| compound | symmetry | system | method | remark | K0 [GPa] | measured |
|---|---|---|---|---|---|---|
| YScN2 | P3m1 | - | MACE-MPA-0 (machine-learned potential) | doubtful | 134 | - |
| AsB2Bi | P-4m2 | - | GGA-PBEsol | - | 106 | - |
| AgAl3 | I4/mmm | - | GGA-PBEsol | - | 92 | - |
| scheelite-type CaMoO4 | I41/a | - | PET-OMAD-S (machine-learned potential) | - | 81 | bulk modulus = 83 GPa |
| CuAu-type IrNb | - | - | optB86b-vdW | - | 272 | bulk modulus = 301 GPa (CuAu type) |
| half-Heusler CoSbZr | - | - | GGA-PBEsol | - | 150 | bulk modulus = 135 GPa |
| B2NP | P-4m2 | +1.5% uniaxial strain along [001] | GGA-PBEsol | - | 223 | - |
| Ir2N | Fm-3m | - | MACE-MPA-0 (machine-learned potential) | doubtful: the cell is unstable against strain in DFT | 345 | - |
| N2TiZr | P4/mmm | - | PET-OMAD-S (machine-learned potential) | - | 256 | - |
| AlN2Sc | P3m1 | - | GGA-PBEsol | - | 162 | - |
| AsIn4N3 | P-43m | - | PET-OMAD-S (machine-learned potential) | - | 101 | - |
| SrGaSiH | P3m1 | +1.2% biaxial strain in the (0001) plane | GGA-PBEsol | - | 51 | - |
| BiCl6Cs2Li | Fm-3m | - | GGA-PBEsol | - | 22 | - |
| hexagonal diamond Si | P63/mmc | +1% uniaxial strain along [11-20] | GGA-PBEsol | - | 92 | unstrained Si (diamond, Fd-3m): bulk modulus = 99 GPa |
| LiNaSe | F-43m | - | GGA-PBEsol | - | 29 | - |
| cubic RuSe2 | - | at 4.5 GPa | PET-OMAD-S (machine-learned potential) | - | 168 | - |
| Cu2S2Tl | I4/mmm | - | GGA-PBEsol | - | 51 | - |
| OsTi | Pm-3m | on the lattice of HfOs | GGA-PBEsol | - | 125 | - |
| AlBN2 | Cm | - | GGA-PBEsol | - | 263 | - |
| GaInN3Sc | P3m1 | - | PET-MAD-S 1.6 (machine-learned potential) | - | 216 | - |
| C2TaZr | P4/mmm | - | PET-OMAD-S (machine-learned potential) | - | 262 | - |
| As2W | C2/m | - | GGA-PBEsol | - | 165 | - |
| MgZnSe2 | R-3m | -1% biaxial strain in the (0001) plane | GGA-PBEsol | - | 77 | - |
| GaN2Sc | R-3m | on the lattice of GaAlN2 | GGA-PBEsol | - | 404 | - |